formula; symmetry; system; experimental value; theory; result
rocksalt InN(110) surface; -; thickness t = 9.8 Å; -; DFT-PBEsol; surface energy 1.66 J/m2
TaIrSi; Pnma, No. 62; -; -; DFT-PBE; density of states within about 0.4 eV of the Fermi level 0.319 states/eV per atom
B1 HfC; -; -; -; DFT (LDA); density of states within about 0.2 eV of the Fermi level 0.147 states/eV per atom
In2S3; R-3c; (0001) surface, 5.9 Å film; bulk In2S3 (β, I41/amd): band gap = 2.0 eV; RPBE; computed band gap 1.52 eV
GeC3O8; C2, No. 5; aluminum on the carbon site (Al_{C}) (site 2 of 2), on 1 of 6 sublattice sites; -; DFT-PBEsol; "lattice constant a 6.267 Å; lattice constant b 6.383 Å; lattice constant c 6.151 Å; mean distance from the doped site to its 4 nearest neighbours 1.740 Å; change in volume per atom 15.47 %"
SiGe5N8; Pm, No. 6; oxygen on the nitrogen site (O_{N}) (site 5 of 8), 12.5% O-doped; -; PBE+D3(BJ); "computed widest gap near the Fermi level 1.277 eV; computed gap between filled and empty levels 0.000 eV"
Pt3Hg; Pm-3m; (111) surface, 4.6 Å film; -; DFT-r2SCAN; surface energy 1.21 J/m2
Cs2TiCl6; Fm-3m, No. 225; bromine on the chlorine site (Br_{Cl}), on 1 of 24 sublattice sites; -; DFT-PBEsol; substitution energy 0.37 eV
GaAl5N3As3; P3m1, No. 156; neutral nitrogen self-interstitial (N_{i}), relative to the pure elements, supercell of 48 atoms; -; PET-MAD-S 1.6 (machine-learned potential); formation energy 2.89 eV
Pd6GeSi2(10-10) surface; P-62m, No. 189; thickness t = 17.0 Å; -; DFT-r2SCAN; work function 4.66 eV
InGaSb2(11-20) surface; P3m1, No. 156; thickness t = 4.5 Å; -; HSE03; ionization potential 5.37 eV
B1 RbF; -; -; volume = 22.43 Å³/atom (diffraction); SevenNet-l3i5 (machine-learned potential); volume 23.7 Å³/atom